AuNO2F6 in P2/m, no. 10, under 1.5 GPa pressure; rVV10; volume: 12.4 Å³/atom
ordered Sn0.5Ge0.5S2 in P-42c, no. 112; r2SCAN meta-GGA; volume: 25.5 Å³/atom
ordered Ba0.5Ca0.5F in R-3m, no. 166, +1.6% [11-20] uniaxial strain; DFT-LDA; volume: 24.5 Å³/atom
Cd4SSe3 in R-3m; HSE06 hybrid DFT; volume: 22.3 Å³/atom
MnSb2 in I4/mcm; DFT (PBEsol); volume: 19.7 Å³/atom
RbPbIrH6 in P3m1, no. 156; PET-OMAD-S (machine-learned potential); volume: 14.6 Å³/atom
MgNaAgSnS4 in I-4, no. 82; vdW-DF-cx; volume: 25.1 Å³/atom
stannite-type silver zinc tin sulfide; B3LYP; volume: 24.5 Å³/atom
Pt2Pd2Te6SeS in Cm, no. 8; HSE06+D3(BJ); volume: 21.5 Å³/atom
ordered Ga0.6In0.4Bi in I-4m2, no. 119; PET-OMat-S (machine-learned potential); volume: 36.4 Å³/atom
SrMgAlNbO6 in F-43m, no. 216; r2SCAN meta-GGA; volume: 11.3 Å³/atom
FeB2 in P6/mmm; DFT (PBEsol); volume: 7.1 Å³/atom [experiment: volume = 8.12 Å³/atom (diffraction)]
perovskite bismuth indate in Pna2_1, no. 33, +0.5% (010) biaxial strain; r2SCAN meta-GGA; volume: 14.2 Å³/atom [experiment: unstrained BiInO3 (Pna21): volume = 13.99 Å³/atom (diffraction)]
TaSiGe in P3212; DFT (PBEsol); volume: 15.0 Å³/atom
B3As2Sb in I-4m2, no. 119; r2SCAN meta-GGA; volume: 15.1 Å³/atom
AgIn2Sn in P4mm, no. 99; r2SCAN meta-GGA; volume: 23.8 Å³/atom
KHS (potassium hydrogen sulfide) in R3m, no. 160; DFT (PBEsol); volume: 22.1 Å³/atom
FeP2 (iron diphosphide) in Immm, no. 71; r2SCAN meta-GGA (remark: doubtful: it relaxed to a cell whose proportions differ from the given one's by over 8%); volume: 12.6 Å³/atom
CaPbScIn in F-43m, no. 216; MS2; volume: 26.0 Å³/atom
Ir2AuZn3 in Cmmm, no. 65; HSE06 hybrid DFT; volume: 14.2 Å³/atom
In4Al2PSb5 in P3m1, no. 156, +3% (0001) biaxial strain; DFT (PBEsol); volume: 32.5 Å³/atom
TaPt5 in Cmmm, at 8 GPa; r²SCAN-L; volume: 15.4 Å³/atom
Nb3Ru4Mo in P4/mmm, no. 123; PET-OMat-S (machine-learned potential); volume: 15.9 Å³/atom
NiB4 in R-3m; HISS+SOC; volume: 7.1 Å³/atom